- In2GaP3 (P3m1, trigonal): r²SCAN elastic constant C33 147.5 GPa, elastic constant C44 34.56 GPa, Poisson's ratio (Hill average) 0.272, Vickers hardness (empirical estimate) 5.909 GPa, longitudinal speed of sound in a polycrystal 5.244 km/s, transverse speed of sound in a polycrystal 2.936 km/s
- Ta6CN2 (P312, trigonal): PBE elastic constant C33 488.3 GPa, elastic constant C44 163.2 GPa, Poisson's ratio (Hill average) 0.271, longitudinal speed of sound in a polycrystal 5.625 km/s, transverse speed of sound in a polycrystal 3.154 km/s, elastic Debye temperature 437.6 K
- C40 VSi2: r²SCAN elastic constant C33 477.7 GPa, elastic constant C44 146.3 GPa, Poisson's ratio (Hill average) 0.165, longitudinal speed of sound in a polycrystal 9.249 km/s, transverse speed of sound in a polycrystal 5.857 km/s, elastic Debye temperature 826.7 K [measured: C33 = 422.3 GPa (experimental value quoted from Chu et al. 1996), C44 = 135.7 GPa (experimental value quoted from Chu et al. 1996), Poisson's ratio = 0.158 (single crystal, Hill average of measured single-crystal elastic constants), longitudinal speed of sound = 8.76 km/s (by ultrasonic measurement), transverse speed of sound = 5.535 km/s (ultrasonic), Debye temperature = 665 K (calorimetric, low-temperature specific heat)]
- W4SeTe7 (P3m1, trigonal): rVV10 elastic constant C33 51.73 GPa, elastic constant C44 16.57 GPa, Poisson's ratio (Hill average) 0.216, hole mass (harmonic mean over directions) 1.210 m_e
- TaF5 (I4/m, tetragonal): PBE+D3(BJ) elastic constant C33 245.8 GPa, elastic constant C44 12.31 GPa, Poisson's ratio (Hill average) 0.200
- beta-GaSe: rev-vdW-DF2 elastic constant C33 34.08 GPa, elastic constant C44 8.48 GPa, Poisson's ratio (Hill average) 0.245
- Ga2Al2AsSb3 (P-4m2): PBEsol elastic constant C33 86.60 GPa, elastic constant C44 39.39 GPa, Poisson's ratio (Hill average) 0.263, Vickers hardness (empirical estimate) 4.756 GPa, longitudinal speed of sound in a polycrystal 4.520 km/s, transverse speed of sound in a polycrystal 2.564 km/s
- InGaS2 (P4/mmm, tetragonal): PBE elastic constant C33 107.3 GPa, elastic constant C44 22.72 GPa
- ScIn3C3 (P6_3/mmc, hexagonal): PBE elastic constant C33 158.8 GPa, elastic constant C44 66.32 GPa
- PbSi5N8 (R-3m, rhombohedral), at the lattice parameters of GeSi5N8: PBE elastic constant C33 741.7 GPa, elastic constant C44 206.5 GPa
- Mg2SeTe (R3m, rhombohedral): PBEsol elastic constant C33 66.91 GPa, elastic constant C44 11.10 GPa, Poisson's ratio (Hill average) 0.354, longitudinal speed of sound in a polycrystal 4.033 km/s, transverse speed of sound in a polycrystal 1.916 km/s, elastic Debye temperature 207.4 K
- LiAsSe2 (R-3m): PBEsol elastic constant C33 69.83 GPa, elastic constant C44 27.54 GPa, Poisson's ratio (Hill average) 0.227, longitudinal speed of sound in a polycrystal 4.273 km/s, transverse speed of sound in a polycrystal 2.539 km/s, elastic Debye temperature 308.9 K
- InAl2Sb3 (P3m1, trigonal): PBEsol elastic constant C33 94.63 GPa, elastic constant C44 22.78 GPa, Poisson's ratio (Hill average) 0.279, Vickers hardness (empirical estimate) 3.897 GPa, longitudinal speed of sound in a polycrystal 4.205 km/s, transverse speed of sound in a polycrystal 2.327 km/s
- SnO2 (P3_221, trigonal): PBE elastic constant C33 43.79 GPa, elastic constant C44 7.19 GPa, Poisson's ratio (Hill average) 0.315, longitudinal speed of sound in a polycrystal 2.317 km/s, transverse speed of sound in a polycrystal 1.205 km/s, elastic Debye temperature 152.2 K [measured: SnO2 (P42/mnm): Poisson's ratio = 0.29 (single crystal, Voigt-Reuss-Hill average of ultrasonic elastic constants); SnO2 (rutile, P42/mnm): longitudinal speed of sound = 7.02 km/s, transverse speed of sound = 3.75 km/s (polycrystal), Debye temperature = 554.8 K (298 K, from elastic constants, Hill average of measured single-crystal constants)]
- Ru4GeSi3 (R3, rhombohedral): PBEsol elastic constant C33 396.2 GPa, elastic constant C44 95.82 GPa, Poisson's ratio (Hill average) 0.296, longitudinal speed of sound in a polycrystal 6.391 km/s, transverse speed of sound in a polycrystal 3.443 km/s, elastic Debye temperature 483.9 K
- HfSSe (R3m, rhombohedral): r²SCAN+rVV10 elastic constant C33 35.70 GPa, elastic constant C44 6.99 GPa, Poisson's ratio (Hill average) 0.272
- RbPb2PBr2 (P-6m2): PBE elastic constant C33 57.11 GPa, elastic constant C44 16.13 GPa, Poisson's ratio (Hill average) 0.298, longitudinal speed of sound in a polycrystal 2.782 km/s, transverse speed of sound in a polycrystal 1.492 km/s, elastic Debye temperature 153.8 K
- AlSc2InN4 (P4/mmm, tetragonal): PBEsol elastic constant C33 347.9 GPa, elastic constant C44 157.7 GPa, hole mass (harmonic mean over directions) 0.509 m_e
- AgTl (P4/mmm, tetragonal): LDA elastic constant C33 78.82 GPa, elastic constant C44 3.99 GPa, Poisson's ratio (Hill average) 0.471, longitudinal speed of sound in a polycrystal 2.460 km/s, transverse speed of sound in a polycrystal 0.576 km/s, elastic Debye temperature 71.39 K
- AuCl (P4_2/ncm, tetragonal): r²SCAN+D3(BJ) elastic constant C33 23.22 GPa, elastic constant C44 9.02 GPa, Poisson's ratio (Hill average) 0.354
- SiGe (P3m1): GFN1-xTB (tight binding) elastic constant C33 138.3 GPa, elastic constant C44 33.53 GPa
- NaMgP (P4/nmm, tetragonal): r²SCAN elastic constant C33 76.24 GPa, elastic constant C44 17.67 GPa, Poisson's ratio (Hill average) 0.246, longitudinal speed of sound in a polycrystal 6.029 km/s, transverse speed of sound in a polycrystal 3.501 km/s, elastic Debye temperature 417.4 K
- wurtzite AlSb (P6_3mc, hexagonal): PBEsol elastic constant C33 110.9 GPa, elastic constant C44 22.81 GPa
- wurtzite CdTe (P63mc): rev-vdW-DF2 elastic constant C33 65.57 GPa, elastic constant C44 9.97 GPa, Poisson's ratio (Hill average) 0.354, longitudinal speed of sound in a polycrystal 3.093 km/s, transverse speed of sound in a polycrystal 1.468 km/s, elastic Debye temperature 149.8 K [measured: CdTe (F-43m): Poisson's ratio = 0.4, Debye temperature = 162 K; CdTe (zincblende, F-43m): longitudinal speed of sound = 3.4 km/s (300 K), transverse speed of sound = 1.7 km/s (300 K)]
- GeSSe (P3m1): LDA elastic constant C33 33.48 GPa, elastic constant C44 11.65 GPa
- Ba2PbTiO6 (P4mm): r²SCAN elastic constant C33 165.6 GPa, elastic constant C44 79.49 GPa
- Cu2AlGaO4 (P-3m1, trigonal): PBEsol elastic constant C33 538.9 GPa, elastic constant C44 33.47 GPa
- Zr2S3Se (P-3m1, trigonal): GFN1-xTB (tight binding) (remark: doubtful: it relaxed to a cell whose proportions differ from the given one's by over 8%) elastic constant C33 70.05 GPa, elastic constant C44 2.41 GPa
- CsCdSb (P4/nmm, tetragonal): r²SCAN+D4 elastic constant C33 29.85 GPa, elastic constant C44 5.49 GPa, Poisson's ratio (Hill average) 0.295, longitudinal speed of sound in a polycrystal 2.465 km/s, transverse speed of sound in a polycrystal 1.330 km/s, elastic Debye temperature 133.2 K
- InAl2P3 (P3m1, trigonal): PBEsol elastic constant C33 152.4 GPa, elastic constant C44 35.36 GPa
- MgHgTe2 (P3m1, trigonal): PBEsol elastic constant C33 63.81 GPa, elastic constant C44 9.80 GPa, Poisson's ratio (Hill average) 0.358, longitudinal speed of sound in a polycrystal 3.060 km/s, transverse speed of sound in a polycrystal 1.438 km/s, elastic Debye temperature 148.8 K
- Cs2TaNbO6 (P4/mmm, tetragonal): LDA elastic constant C33 399.3 GPa, elastic constant C44 118.7 GPa, Poisson's ratio (Hill average) 0.235, longitudinal speed of sound in a polycrystal 6.905 km/s, transverse speed of sound in a polycrystal 4.064 km/s, elastic Debye temperature 564.3 K